Simulation summary

Within r2SCAN0, CsGeB3O7 (Pna21) is found to have a calculated smallest direct gap of 7.98 eV. Experiment gives it a band gap of 5.76 eV.
CsErZnTe3 (Cmcm, orthorhombic) (geometry: r2SCAN-rVV10) was studied in PBE0 (remark: 4f levels left out), where its calculated smallest direct gap equals 2.75 eV. Experimentally, it has a band gap of 2.12 eV (orthorhombic, approximate).
Within AM05, Sr3Cu2Sc2O5S2 (I4/mmm, tetragonal) is found to have a calculated smallest direct gap of 1.87 eV. In the lab, Sr3Cu2Sc2O5S2 (I4/mmm) shows a band gap of 3.3 eV (polycrystal, 295 K, diffuse reflectance).
Within HSE06 with spin-orbit coupling, Tl4Nb2S11 (P-1, triclinic) (geometry: r2SCAN-rVV10) is found to have a calculated smallest direct gap of 1.86 eV.